Calculated properties

[GGA-PBEsol] yavapaiite-type BaMoP2O8: lattice parameter a = 8.395 Å, lattice constant b = 5.267 Å, c-axis lattice parameter = 7.768 Å, volumetric mass density = 4.103 g cm⁻³, mean nearest-neighbour (NN) spacing = 1.680 Å, angle between the a and c axes of the conventional cell = 94.00 degrees; vs experiment: a = 8.211, b = 5.276, c = 7.816 Å (diffraction structure refinement, on the paper's own axes)
[GGA-PBE] Ir1 Ni1 Ru2 Si8 (R3m), at 15 GPa: lattice parameter a = 3.742 Å, c-axis lattice parameter = 40.72 Å, volumetric mass density = 6.837 g cm⁻³, mean nearest-neighbour (NN) spacing = 2.352 Å, shortest Ir nearest-neighbour distance = 2.370 Å, maximum distance from Ir to its first-shell neighbors = 2.485 Å
[GGA-PBEsol] Ba1 F1 Li1 Te1 (P4/nmm), -0.8% biaxial strain in the (110) plane: lattice parameter a = 4.464 Å, c-axis lattice parameter = 9.539 Å, volumetric mass density = 5.082 g cm⁻³, mean nearest-neighbour (NN) spacing = 2.704 Å, shortest Ba nearest-neighbour distance = 2.643 Å, maximum distance from Ba to its first-shell neighbors = 2.643 Å
[GGA-PBE] Li2TaNbO6 (R3), -1.6% uniaxial strain along [0001]: lattice parameter a = 5.211 Å, c-axis lattice parameter = 13.74 Å, volumetric mass density = 5.918 g cm⁻³, mean nearest-neighbour (NN) spacing = 1.942 Å, shortest Ta nearest-neighbour distance = 1.915 Å, maximum distance from Ta to its first-shell neighbors = 2.101 Å